DFT results

When orthorhombic GeSi7 (Amm2, #38) (ε_biax = -0.5% in the (100) plane) is calculated with PBE0, the calculated smallest direct gap is 1.874 eV.
When tetragonal In3PSb2 (I-4m2, #119) is calculated with PET-MAD-S 1.6 (machine-learned potential), the heat of formation is -0.2 eV per atom.
Experimentally, VBO3 (R-3c) has a volume of 8.64 Å³/atom (diffraction). When calcite-type VBO3 (R-3c) is calculated with PBE+U, the cell volume per atom is 9 Å³ per atom.
When monoclinic GeSi2N4 (P21/m, #11) (ε_biax = +1% in the (010) plane) is calculated with GFN1-xTB (tight binding), the hole effective mass (harmonic mean over directions) is 2.131 m₀, the E(ε) − E(0) is 2.596 meV/atom and the mean in-plane stress (negative in compression) is 3.466 GPa.
We ran rev-vdW-DF2 on monoclinic Ge2BiSb3Te8 (Cm, #8) and found that its heat of formation is 0.0 eV per atom.
We ran PBE on KRuO4 (I41/a) (+1.5% biaxial strain in the (110) plane) and found that its net magnetic moment μ is 0.2 μB per atom.
We ran PBEsol on orthorhombic Cd2BeS2Se (Imm2, #44) and found that its electron effective mass m* is 0.16 m₀.
As measured, H2NiO2 (P-3m1) has a highest zone-centre phonon of 3639 cm⁻¹ (powder, 295 K, infrared absorption). We ran LDA on H2NiO2 (P-3m1) (remark: without LO-TO splitting) and found that its highest optical phonon frequency at Γ is 3473 cm-1.
In experiments on IrSi (Pnma), the volume is 13.99 Å³/atom (diffraction). We ran revPBE on IrSi (P213) and found that its cell volume per atom is 14 Å³ per atom.
When tetragonal PbBiInTe4 (lead bismuth indium telluride) (I-4m2, #119) is calculated with MACE-MPA-0 (machine-learned potential), the heat of formation is -0.2 eV per atom.
When rhombohedral CuAlOS (R3m, #160) is calculated with PBEsol, the cell volume per atom is 12 Å³ per atom.
We ran RPBE on rhombohedral NbW intermetallic (R-3m, #166) (remark: doubtful: it includes the strain energy of another functional's geometry) and found that its total energy with respect to the P21/m structure is 455.9 meV/atom.
We ran PBEsol on tetragonal RhPt intermetallic (P4/mmm, #123) and found that its cell volume per atom is 14 Å³ per atom.
When trigonal Y3Sc2AlN6 (yttrium scandium aluminum nitride) (P3m1, #156) is calculated with MACE-MPA-0 (machine-learned potential), the cell volume per atom is 13 Å³ per atom.
When rhombohedral Pb3Si5 (lead silicide) (R3m, #160) is calculated with PET-OMAD-S (machine-learned potential), the heat of formation is 0.4 eV per atom.
We ran HSE06@PBE on monoclinic Cd3SSe2 (Cm, #8) and found that its calculated band gap is 1.5 eV.
We ran LDA on CeYCo4Si4 (C2/m) (-1% biaxial strain in the (001) plane) and found that its cell volume per atom is 14 Å³ per atom.
When triclinic Na2CaZrO4 (sodium calcium zirconium oxide) (P1, #1) is calculated with PBEsol, the crystallographic density Dx is 3.876 g/cm³, the nearest-neighbor distance averaged over all atoms is 2.185 angstrom, the unit cell dimension a is 6.570 angstrom, the b is 7.451 angstrom and the unit-cell parameter c is 7.452 angstrom.
When Ta2HfSi6 (C222) is calculated with PET-OMAD-S (machine-learned potential), the arithmetic mean of the Voigt and Reuss shear moduli is 116.1 GPa and the E_VRH is 281.7 GPa.
In the lab, LiNbO3 (R3c) shows a volume of 10.63 Å³/atom (293 K, diffraction). When ferroelectric LN (R3c, #161) is calculated with PET-OMAD-S (machine-learned potential), the cell volume per atom is 11 Å³ per atom.
We ran PBE on trigonal Ga3P2As (P3m1, #156) (in the unit cell of In3P2As) and found that its arithmetic mean of the Voigt and Reuss shear moduli is 30.18 GPa, its E_VRH is 57.87 GPa, its elastic stiffness c11 is 58.80 GPa, its elastic stiffness c12 is -1.67 GPa, its elastic stiffness c13 is -3.75 GPa and its elastic stiffness c33 is 61.11 GPa.
We ran PBEsol on cubic K2CuGaH6 (potassium copper gallium hydride) (Fm-3m, #225) (at 3 gigapascals) and found that its unit cell dimension a is 7.375 angstrom, its crystallographic density Dx is 3.601 g/cm³ and its nearest-neighbor distance averaged over all atoms is 1.976 angstrom.
We ran LDA on tetragonal Li2ClF (P4/mmm, #123) and found that its cell volume per atom is 12 Å³ per atom.
We ran r²SCAN on Pd5TlAs (P4/mmm) (-2% uniaxial strain along [100]) and found that its electronic density of states near the Fermi level (within about 0.2 eV) is 0.154 states/eV per atom, its E(ε) − E(0) is 1.813 meV/atom and its tension-positive uniaxial stress is -1.785 GPa.